formula, symmetry, case, method, remark, result, expt.
MnRbB3F12, "Cm, no. 8", -, DFT (r2SCAN), -, largest spin moment on one atom 4.660 μB, -
Hf2SrBaO6, "P4/mmm, no. 123", +2% [010] uniaxial strain, PBE+D3(BJ)-ATM, doubtful, hole mass (harmonic mean over directions) 1.326 m_e, -
GeSb2Se4, -, 2D sheet, hybrid DFT (HSE06), -, calculated smallest direct gap 0.616 eV, -
nickel oxide, "R-3m, no. 166", under biaxial strain of +1.5% in the (0001) plane, DFT-PBE, doubtful, strain normal to the (0001) plane -1.890 %, -
TiAl2PbO6, "I-42m, no. 121", -, SevenNet-l3i5 (machine-learned potential), without LO-TO splitting, highest zone-center phonon 758 cm-1, -
α-MnTe, P63/mmc, "+1% uniaxial strain along [1-100], other dimensions held", DFT-PBEsol, -, magnetic moment 0.00 μB/atom, -
fluorite hafnium dihydride, "Fm-3m, no. 225", -, DFT-PBE, doubtful: the cell is unstable against strain in DFT, elastic constant C11 92.78 GPa; elastic constant C12 177.2 GPa; elastic constant C44 -42.40 GPa, -
V9Ag2O19, "C2/m, no. 12", -, PBE+U, -, formation energy -2.21 eV/atom, -
Zr2BiNaO6, "R3, no. 146", under biaxial strain of +2% in the (10-10) plane, DFT-PBEsol, -, "energy relative to the unstrained cell 6.471 meV/atom; mean in-plane stress, positive in tension 3.773 GPa", -
Ag2BaAs2, "I4/mmm, no. 139", +1.5% [100] uniaxial strain, SCAN, -, density of states within about 0.2 eV of the Fermi level 0.345 states/eV per atom, -
ordered SnS0.5Te0.5, "Cm, no. 8", -3% [100] uniaxial strain, PW91, -, "energy relative to the unstrained cell 3.288 meV/atom; uniaxial stress, positive in tension -1.263 GPa", -
potassium arsenite, "Pbcm, no. 57", under biaxial strain of +1% in the (100) plane, MACE-MPA-0 (machine-learned potential), -, volume 19.8 Å³/atom, unstrained KAsO2 (Pbcm): volume = 18.03 Å³/atom (diffraction)
GaInPAs, "R3m, no. 160", -, PBE+D3(BJ), -, volume 24.2 Å³/atom, -
strontium hafnate, "Imma, no. 74", -, PW91, doubtful: it includes the strain energy of another functional's geometry, formation energy -3.50 eV/atom, "SrHfO3 (Pnma): formation enthalpy = -1784 kJ/mol (298 K, Kubaschewski's thermochemical tables)"
α-quartz silica, -, under biaxial strain of -1% in the (0001) plane, PBEsol+D3(BJ), -, "energy relative to the unstrained cell 0.685 meV/atom; mean in-plane stress, positive in tension -0.881 GPa", -
Ni2Pd3CoSi3, "I-4m2, no. 119", -, DFT-PBEsol, -, density of states within about 0.2 eV of the Fermi level 0.662 states/eV per atom, -